First-principles data

According to DFT-PBEsol, FrAu2CuSe2 (C2/m) (+2% uniaxial strain along [010]) has an average volume per atom of 30.8 A^3/atom.
According to DFT-PBEsol, orthorhombic Ba2MgInAl6 (C222, no. 21) has an average volume per atom of 24.3 A^3/atom.
At the PET-MAD-S 1.6 (machine-learned potential) level, orthorhombic ordered Ga0.8Al0.2P0.8Sb0.2 (Imm2, no. 44) shows an average volume per atom of 21.8 A^3/atom.
According to MACE-MPA-0 (machine-learned potential), YNi (P21/m) has an average volume per atom of 20.3 A^3/atom. In the lab, YNi (Pnma) shows a volume of 20.34 Å³/atom (diffraction).